{"formula": "hafnium titanium nitride (HfTiN)", "sg": "Cmmm, #65", "case": "(001) biaxial strain, ε = +1.5%", "xc": "PBEsol", "lattice constant a [Å]": 7.055, "lattice constant b [Å]": 7.601, "lattice constant c [Å]": 3.099, "density [g/cm³]": 9.608, "mean distance to the nearest neighbour [Å]": 2.136, "shortest distance from Hf to its first shell of neighbours [Å]": 2.212}
{"formula": "zinc copper tin oxide (ZnCu₂SnO₄)", "sg": "P4mm, #99", "case": "under 1.5 GPa pressure", "xc": "rev-vdW-DF2", "lattice constant a [Å]": 3.841, "lattice constant c [Å]": 7.173, "density [g/cm³]": 5.888, "mean distance to the nearest neighbour [Å]": 1.996, "shortest distance from Cu to its first shell of neighbours [Å]": 1.942, "longest distance from Cu to its first shell of neighbours [Å]": 1.951}
{"formula": "barium lead titanium oxide (Ba₂PbTiO₆)", "sg": "Fm3̄m, #225", "xc": "PBEsol", "lattice constant a [Å]": 8.236, "density [g/cm³]": 7.441, "mean distance to the nearest neighbour [Å]": 2.170}
{"formula": "HfSSe", "sg": "C2/m, #12", "xc": "PBE+D3(BJ)", "lattice constant a [Å]": 13.42, "lattice constant b [Å]": 3.660, "lattice constant c [Å]": 6.329, "density [g/cm³]": 6.960, "mean distance to the nearest neighbour [Å]": 2.583, "β of the conventional cell [°]": 117.3}
{"formula": "SiGe", "sg": "Pm, #6", "case": "uniaxial [001] strain of -1%", "xc": "PBEsol", "lattice constant a [Å]": 6.792, "lattice constant b [Å]": 3.945, "lattice constant c [Å]": 6.731, "density [g/cm³]": 3.922, "mean distance to the nearest neighbour [Å]": 2.380, "shortest distance from Si to its first shell of neighbours [Å]": 2.358}
{"formula": "Ga₃In₂YSc₃N₉", "sg": "P31m, #157", "case": "uniaxial [11̄00] strain of -2%", "xc": "PBEsol", "lattice constant a [Å]": 5.436, "lattice constant c [Å]": 7.733, "density [g/cm³]": 6.524, "mean distance to the nearest neighbour [Å]": 2.157, "shortest distance from Ga to its first shell of neighbours [Å]": 2.051, "longest distance from Ga to its first shell of neighbours [Å]": 2.318}
{"formula": "Fe₂Se₃O₉", "sg": "P6₃/m, #176", "xc": "r2SCAN", "remark": "not the ground state", "lattice constant a [Å]": 7.903, "lattice constant c [Å]": 7.345, "density [g/cm³]": 4.118, "mean distance to the nearest neighbour [Å]": 1.737, "shortest distance from Se to its first shell of neighbours [Å]": 1.697, "longest distance from Se to its first shell of neighbours [Å]": 1.734, "measured": "a = 7.872, c = 7.326 Å (293 K, diffraction)"}
{"formula": "MoTi₃Si₂C₆", "sg": "C2, #5", "xc": "r2SCAN", "lattice constant a [Å]": 10.24, "lattice constant b [Å]": 4.576, "lattice constant c [Å]": 6.549, "density [g/cm³]": 4.190, "mean distance to the nearest neighbour [Å]": 1.943, "β of the conventional cell [°]": 108.3}
{"formula": "hcp Co", "xc": "PBE", "lattice constant a [Å]": 2.493, "lattice constant c [Å]": 4.023, "density [g/cm³]": 9.041, "mean distance to the nearest neighbour [Å]": 2.473, "shortest distance from Co to another atom [Å]": 2.473, "measured": "a = 2.507, c = 4.069 Å (X-ray diffraction), density 8.9 g/cm³ (hexagonal, 298 K)"}
{"formula": "iron titanium manganese germanide (Fe₄Ti₂Mn₂Ge₇)", "sg": "I4/mmm, #139", "xc": "PBE", "lattice constant a [Å]": 13.03, "lattice constant c [Å]": 4.997}
{"formula": "titanium tantalum carbide (TiTaC₂)", "sg": "R3̄m, #166", "case": "(0001) biaxial strain, ε = +0.5%", "xc": "PBEsol", "lattice constant a [Å]": 3.112, "lattice constant c [Å]": 15.07, "density [g/cm³]": 9.964, "mean distance to the nearest neighbour [Å]": 2.186, "shortest distance from Ti to its first shell of neighbours [Å]": 2.180, "longest distance from Ti to its first shell of neighbours [Å]": 2.180}
{"formula": "copper bismuth telluride (CuBiTe₂)", "sg": "R3̄m, #166", "xc": "r2SCAN", "lattice constant a [Å]": 4.245, "lattice constant c [Å]": 20.69, "density [g/cm³]": 8.141, "mean distance to the nearest neighbour [Å]": 2.929, "shortest distance from Bi to its first shell of neighbours [Å]": 3.155, "longest distance from Bi to its first shell of neighbours [Å]": 3.155}
{"formula": "La2PtSiO6", "sg": "P4/mmm", "xc": "PBE", "lattice constant a [Å]": 3.860, "lattice constant c [Å]": 8.488, "density [g/cm³]": 7.837, "mean distance to the nearest neighbour [Å]": 2.021}
{"formula": "tin hafnium ruthenium oxide (Sn₂HfRuO₆)", "sg": "P4/mmm, #123", "xc": "PBEsol", "lattice constant a [Å]": 3.998, "lattice constant c [Å]": 8.026, "density [g/cm³]": 7.937, "mean distance to the nearest neighbour [Å]": 2.144, "shortest distance from Ru to its first shell of neighbours [Å]": 1.956, "longest distance from Ru to its first shell of neighbours [Å]": 1.999}
{"formula": "Al₆PAs₂Sb₃", "sg": "P3m1, #156", "xc": "PBEsol", "lattice constant a [Å]": 4.163, "lattice constant c [Å]": 20.45, "density [g/cm³]": 3.831, "mean distance to the nearest neighbour [Å]": 2.512, "shortest distance from As to its first shell of neighbours [Å]": 2.462, "longest distance from As to its first shell of neighbours [Å]": 2.519}
{"formula": "CrNbO4", "sg": "Cmmm", "xc": "PBEsol", "lattice constant a [Å]": 6.449, "lattice constant b [Å]": 6.548, "lattice constant c [Å]": 3.022, "density [g/cm³]": 5.437, "mean distance to the nearest neighbour [Å]": 1.967}
{"formula": "VLiOF₃", "sg": "P2₁, #4", "xc": "PBE+U", "lattice constant a [Å]": 5.391, "lattice constant b [Å]": 5.303, "lattice constant c [Å]": 5.827, "β of the conventional cell [°]": 116.1}
{"formula": "indium aluminum nitride (InAl₇N₈)", "sg": "P4/mmm, #123", "case": "(001) biaxial strain, ε = +1%", "xc": "PBEsol", "lattice constant a [Å]": 2.971, "lattice constant c [Å]": 16.44, "density [g/cm³]": 4.759, "mean distance to the nearest neighbour [Å]": 1.988, "shortest distance from In to its first shell of neighbours [Å]": 2.101, "longest distance from In to its first shell of neighbours [Å]": 2.310}
{"formula": "Gd-Ni compound GdNi", "sg": "Cmcm, #63", "case": "uniaxial [001] strain of -1.2%", "xc": "PBE", "lattice constant a [Å]": 3.783, "lattice constant b [Å]": 10.46, "lattice constant c [Å]": 4.170, "density [g/cm³]": 8.695, "mean distance to the nearest neighbour [Å]": 2.737, "shortest distance from Gd to its first shell of neighbours [Å]": 2.901, "measured": "GdNi (Cmcm): a = 3.778, b = 10.334, c = 4.238 Å (295 K, on the paper's own axes); unstrained GdNi (CrB type, Cmcm): density 8705 kg/m³ (polycrystal)"}
{"formula": "sodium lithium manganese oxide (NaLiMnO₃)", "sg": "Fdd2, #43", "xc": "PBE+U", "lattice constant a [Å]": 8.849, "lattice constant b [Å]": 17.97, "lattice constant c [Å]": 5.942}
{"formula": "MgCdSTe", "sg": "R3m, #160", "case": "(101̄0) biaxial strain, ε = +1%", "xc": "PBE", "lattice constant a [Å]": 4.330, "lattice constant c [Å]": 21.78, "density [g/cm³]": 4.135, "mean distance to the nearest neighbour [Å]": 2.632, "shortest distance from S to its first shell of neighbours [Å]": 2.574, "longest distance from S to its first shell of neighbours [Å]": 2.591}
{"formula": "lanthanum yttrium scandium oxide (LaYSc₂O₆)", "sg": "I4̄2m, #121", "case": "(110) biaxial strain, ε = +1%", "xc": "PBEsol", "lattice constant a [Å]": 5.594, "lattice constant c [Å]": 8.091, "density [g/cm³]": 5.429, "mean distance to the nearest neighbour [Å]": 2.125, "shortest distance from O to its first shell of neighbours [Å]": 2.022, "longest distance from O to its first shell of neighbours [Å]": 2.094}
{"formula": "cadmium mercury zinc telluride (CdHgZn₂Te₄)", "sg": "I4̄, #82", "case": "uniaxial [110] strain of +1.5%", "xc": "PBEsol", "lattice constant a [Å]": 6.344, "lattice constant c [Å]": 12.37, "density [g/cm³]": 6.365, "mean distance to the nearest neighbour [Å]": 2.678, "shortest distance from Zn to its first shell of neighbours [Å]": 2.633, "longest distance from Zn to its first shell of neighbours [Å]": 2.641}
{"formula": "Ba4GdAs2P2", "sg": "Cmce", "xc": "PBE+U", "lattice constant a [Å]": 16.11, "lattice constant b [Å]": 8.441, "lattice constant c [Å]": 8.481}